First-principles data

Task: estimate the HSE06@PBE result for tetragonal strontium carbide (+3% uniaxial strain along [001]).
Answer: computed smallest direct gap 3.709 eV

Q: What does CHGNet 0.3.0 (machine-learned potential) give for a 2D slab of TaS₂ (tantalum disulfide) (-1.6% biaxial strain in its plane)?
A: The lowest optical phonon at the zone centre (negative if imaginary) is 149.6 cm⁻¹.

Task: estimate the GGA-PBEsol result for FeCoB₂ (Pmn2₁, orthorhombic).
Answer: net magnetic moment 0.26 μB per atom

Q: What does optB88-vdW give for cubic rhenium trioxide?
A: The density of states within about 0.4 eV of the Fermi level is 0.228 states/eV per atom.

Q: What does SevenNet-l3i5 (machine-learned potential) give for NaSb (P63/mmc) (started as wurtzite)?
A: The energy relative to the P21/c structure is 641.0 meV/atom.

Task: estimate the rev-vdW-DF2 result for Sc₂Ge₂Te₅ (P3̄m1, trigonal).
Answer: hole mass (harmonic mean over directions) 0.764 m_e

Task: estimate the GGA-PBE result for AgSrLaTeO₆ (F4̄3m, cubic) (on the lattice of AgBaLaTeO6) (remark: doubtful: the gap is so narrow that the bands may be crossed or inverted).
Answer: computed band gap 0.11 eV

Task: estimate the GGA-PBEsol result for AlB₅N₄As₂ (Cm, monoclinic).
Answer: mean distance from the As site to its first shell of neighbours 2.002 Å

Task: estimate the GGA-PBE result for PbZrS3 (Pnma).
Answer: density 5.206 g/cm³, mean distance to the nearest neighbour 2.592 Å, lattice constant a 9.346 Å, lattice constant b 3.814 Å, lattice constant c 14.12 Å and mean distance from the Zr site to its 6 nearest neighbours 2.584 Å
In the lab, PbZrS3 (Pnma) shows a = 9.013, b = 3.766, c = 13.924 Å (diffraction, on the paper's own axes).

Q: What does GGA-PBEsol give for In₂AlP₂As (I4̄m2, tetragonal)?
A: The lattice constant a is 4.104 Å, the lattice constant c is 17.41 Å, the density is 4.455 g/cm³ and the mean distance to the nearest neighbour is 2.484 Å.

Q: What does GGA-PBEsol give for Mg₂ZnO₃ (C2/m, monoclinic) (C2/m order with 44% unlike pairs)?
A: The formation energy is -2.35 eV per atom.

Q: What does HSE give for HfO₂ (hafnium oxide) (P4₂/mnm, tetragonal) (on the lattice of VO2)?
A: The computed band gap is 5.66 eV.
In the lab, unstrained HfO2 (phase not stated) shows a band gap of 5.9 eV.

Task: estimate the HSE06@PBE result for Sr2ZrHfO6 (P4/mbm).
Answer: computed band gap 5.63 eV

Q: What does SevenNet-0 (machine-learned potential) give for Eu₂SSe (R3̄m, rhombohedral)?
A: The volume is 27.1 Å³ per atom.

Q: What does vdW-DF-C09 give for AuAg₂Cl₃ (Cmcm, orthorhombic)?
A: The volume is 21.2 Å³ per atom.

Q: What does GGA-PBEsol give for MgZnO₂ (P3m1, trigonal)?
A: The volume is 11.9 Å³ per atom.

Q: What does GGA-PBEsol give for Co₃Ag₂Cu (P3m1, trigonal)?
A: The density of states within about 0.4 eV of the Fermi level is 0.822 states/eV per atom, the spin polarisation near the Fermi level is -60.96 % and the largest spin moment on one atom is 1.824 μB.

Task: estimate the GGA-PBE result for Pb₄S₃Se (Cmmm, orthorhombic) (-3% biaxial strain in the (001) plane).
Answer: longest distance from Se to its first shell of neighbours 3.057 Å and strain normal to the (001) plane 2.338 %

Task: estimate the vdW-DF result for WNbCN (R3m, rhombohedral).
Answer: computed band gap 0.00 eV

Q: What does PET-OMAD-S (machine-learned potential) give for C11b tungsten disilicide (-1.2% uniaxial strain along [110])?
A: The volume is 13.3 Å³ per atom.
In experiments on unstrained WSi2 (I4/mmm), the volume is 13.48 Å³/atom (diffraction).

Q: What does CHGNet 0.3.0+D3(BJ) (machine-learned potential) give for LiAsF₆ (lithium hexafluoroarsenate) (R3̄, rhombohedral) (+1% biaxial strain in the (10-10) plane)?
A: The energy relative to the unstrained cell is 0.368 meV/atom and the mean in-plane stress, positive in tension is 0.522 GPa.

Task: estimate the MACE-MPA-0 (machine-learned potential) result for Fe₃Co₂ (Fmmm, orthorhombic) (+1% biaxial strain in the (100) plane).
Answer: energy relative to the unstrained cell 1.349 meV/atom and mean in-plane stress, positive in tension 1.884 GPa

Q: What does LDA give for ZrSn₂S₂Se₄ (P3m1, trigonal) (on the lattice of TiSn2S2Se4)?
A: The computed band gap is 0.00 eV.

Task: estimate the HSE06@PBE result for a 2D slab of ZnSnBr₆ (on the lattice of ZnGeBr6).
Answer: computed band gap 3.15 eV